First-principles data

Calculations on Mo1 S1 Se1 Te2 W1 (P3m1) (+1.5% equibiaxial strain in (0001)) with rev-vdW-DF2 yield a computed E_g^dir of 0.711 eV.
With HSE06, we obtain for Pb1 S2 Sn1 (C2/m) (remark: doubtful: the step to a band edge, which was taken from another method's bands, may not hold here) a computed E_g^dir of 0.166 eV.
With TASK, we obtain for Mo3 Te8 W1 (Pmm2) (+1.6% equibiaxial strain in (010)) a computed E_g^dir of 0.999 eV.
Calculations on Ge1 N4 Si2 (R3m) (uniaxially strained by -2.4% along [11̄00]) with HSE06@PBE yield a computed E_g^dir of 3.791 eV.
With LDA, we obtain for Ge5Si3 (P3m1) (+1.6% uniaxial strain along [1-100], other dimensions held) (remark: doubtful: the gap is so narrow that the bands may be crossed or inverted) a computed E_g^dir of 0.036 eV.
With r2SCAN, we obtain for a two-dimensional (2D) nanosheet of Bi1 Sb1 Se1 Te2 a computed E_g^dir of 1.255 eV.
With PBE0@PBE, we obtain for Al3As2Sb (P3m1) (+1.5% uniaxial strain along [1-100]) a computed E_g^dir of 1.571 eV.
Calculations on ZrTiO4 (P-4m2) with GW (G0W0@LDA) yield a computed E_g^dir of 3.985 eV. In the lab, ZrTiO4 (alloy, Pbcn) shows a band gap of 3.65 eV (diffuse reflectance at room temperature).
Calculations on O5 Ta1 V1 (Pm) with r²SCAN+rVV10 yield a computed E_g^dir of 1.626 eV.
Calculations on rock-salt CsH (Fm3̄m) with HSE06 yield a computed E_g^dir of 2.800 eV. Experiment gives it a band gap of 4.4 eV (at zero pressure).
Calculations on zinc-blende SiGe (-0.8% equibiaxial strain in (110)) with GW (G0W0@PBE) yield a computed E_g^dir of 2.649 eV.
With HSE06, we obtain for Ga1 Lu3 O6 (R3) (at the lattice parameters of In₃GaO₆) a computed E_g^dir of 5.913 eV.
Calculations on orthorhombic perovskite BaTiO₃ (uniaxially strained by -0.75% along [001]) with GW (G0W0@PBEsol) yield a computed E_g^dir of 4.024 eV. Experimentally, unstrained BaTiO3 (tetragonal, P4mm) has a smallest direct gap of 3.13 eV (single crystal, 298 K, from k^2 extrapolation, optical absorption edge).
With HSE06, we obtain for LuScTa2O8 (Cm) a computed E_g^dir of 5.335 eV.
With HSE06, we obtain for ScAlSb2 (R3m) a computed E_g^dir of 1.971 eV.
Calculations on H2O (P42nm) (+3.6% uniaxial strain along [001]) with GW (G0W0@PBE) yield a computed E_g^dir of 8.995 eV. Experimentally, unstrained H2O (ice, P63/mmc) has an optical gap of 7.4 eV (ultraviolet absorption edge).
With r2SCAN, we obtain for As2 Ga3 P1 (P3m1) a computed E_g^dir of 1.302 eV.
With HSE06, we obtain for rock-salt KCl (Fm3̄m) (under 2 GPa) a computed E_g^dir of 6.779 eV. In experiments on KCl (Fm-3m) at ambient pressure, the band gap is 8.5 eV.
Calculations on In3AlN4 (P3m1) with PBE0@PBE yield a computed E_g^dir of 1.806 eV.
With PBE+D3(BJ), we obtain for Mo1 S4 W1 (Pmma) (under 2 GPa) a computed E_g^dir of 1.359 eV. Experimentally, Mo0.5W0.5S2 (alloy, 2H, P63/mmc) at ambient pressure has a smallest direct gap of 1.94 eV (80 K, reflectance spectroscopy).
With WC, we obtain for a two-dimensional (2D) nanosheet of Se2 W1 a computed E_g^dir of 1.531 eV.
With HSE06, we obtain for Hg1 S1 (P6₃mc) a computed E_g^dir of 0.480 eV. As measured, Hg1 S1 (P3121) has a band gap of 2.1 eV (red form).
Calculations on Ga1 In2 N4 Y1 (Cm) with HSE06@PBE yield a computed E_g^dir of 1.391 eV.
Calculations on a two-dimensional (2D) nanosheet of Sb2 Sn1 Te4 with PBE yield a computed E_g^dir of 0.761 eV.